Calculated properties

With GGA-PBE, we obtain for Au$_{4}$AlGa$_{3}$O$_{8}$ (P-3m1) a density ρ of 9.746 g/cm^3, a mean NN distance of 2.033 angstrom, a unit cell dimension a of 3.021 angstrom, a cell parameter along the c axis of 24.83 angstrom and an average Au-site bond length (2 nearest neighbors) of 2.113 angstrom.

Calculations on CdHgSeTe (P3m1) ((0001) biaxial strain, ε$_{∥}$ = -3%, ε$_{⊥}$ = 0) with TPSS yield an elastic strain energy of 17.50 meV/atom and a mean in-plane normal stress in the tension-positive convention of -2.975 GPa.

With GGA-PBE, we obtain for YNi2B2C (I4/mmm) a formation energy from the elements of -0.55 eV atom⁻¹.

Calculations on La2RuScO6 (P4/mmm) with vdW-DF-C09 (remark: doubtful) yield a highest spin magnetic moment among all atomic sites of 0.000 μB.

With LDA (VWN), we obtain for MgVPCl (P4/mmm) ((001) in-plane biaxial strain of -2.25%) a highest spin magnetic moment among all atomic sites of 2.380 μB.

Calculations on Ti$_{8}$Si$_{5}$Ge$_{3}$ (C2/m) ((100) in-plane biaxial strain of -3%) with GGA-PBE yield a largest Ti–ligand distance in the first coordination shell of 3.187 angstrom and an out-of-plane strain normal to (100) of 4.002 %.

Experiment gives NiO (R-3m) an ordered moment of 1.8 μB (NaCl type, rhombohedrally distorted, for Ni). Calculations on NiO (R-3m) with WC yield a highest spin magnetic moment among all atomic sites of 1.326 μB.

With PBE+D3, we obtain for wurtzite GaAs (P6$_{3}$mc) a frequency of the lowest Γ-point optical mode (negative values denote imaginary frequencies) of 52.93 cm⁻¹.

Calculations on CsRbOs$_{4}$O$_{12}$ (I-4m2) ((001) in-plane biaxial strain of -3%) with PW91 yield a density of states N(E) averaged over approximately E$_{F}$ ± 0.4 eV of 0.498 states/eV per atom.

Calculations on Sc$_{2}$InAlO$_{6}$ (R3) with mBJ (remark: doubtful) yield an effective mass of electrons of 2.95 mₑ.

With DFT-LDA, we obtain for Ru$_{2}$IrAg (Pmm2) ((001) in-plane biaxial strain of +0.5%) a density of states N(E) averaged over approximately E$_{F}$ ± 0.4 eV of 1.139 states/eV per atom.

Calculations on a sheet of InGaSe$_{2}$ (-0.75% equibiaxial in-plane strain) with r²SCAN (remark: doubtful) yield an ionization potential (IP) of 6.33 eV.

In the lab, Ir (Fm-3m) shows a volume of 14.15 Å³/atom (diffraction). Calculations on body-centered cubic Ir with GGA-PBEsol yield a volume per atom of 14.6 Å³/atom.

Calculations on ReSTe (P-6m2) with TPSS yield a calculated energy band gap of 0.00 eV.

With GGA-PBE, we obtain for Pb$_{5}$CdTe$_{6}$ (C2/m) (+4.5% strain applied along the [010] axis) (remark: without LO-TO splitting) a highest-frequency Γ mode without LO–TO splitting of 111 cm⁻¹.

Calculations on Al$_{8}$Te$_{4}$Se$_{3}$S (P3m1) with r2SCAN+D3(BJ) yield a volume per atom of 27.5 Å³/atom.